| Formula | Space group | Case | Theory | Volume [A^3/atom] | expt. |
|---|---|---|---|---|---|
| Ga4N2PAs | P3m1 | - | PBE | 17 | - |
| Sb2AlP2As | P3m1 | - | PBE | 31 | - |
| MoSeS | C2/m | - | LDA | 18 | - |
| Ge3PbSe4 | Pm | -1.5% (001) biaxial strain | r²SCAN+rVV10 | 24 | - |
| ordered AlP0.25As0.75 | Cm | - | MACE-MPA-0+D3(BJ) (machine-learned potential) | 22 | - |
| HfNbS8Sn2 | Cm | - | PBE+D3(BJ) | 22 | - |
| Cu6ZnBi | Pmm2 | - | r2SCAN | 14 | - |
| As7Mn6Ni16 | Fm-3m | - | PBE | 13 | volume = 12.77 Å³/atom (diffraction) |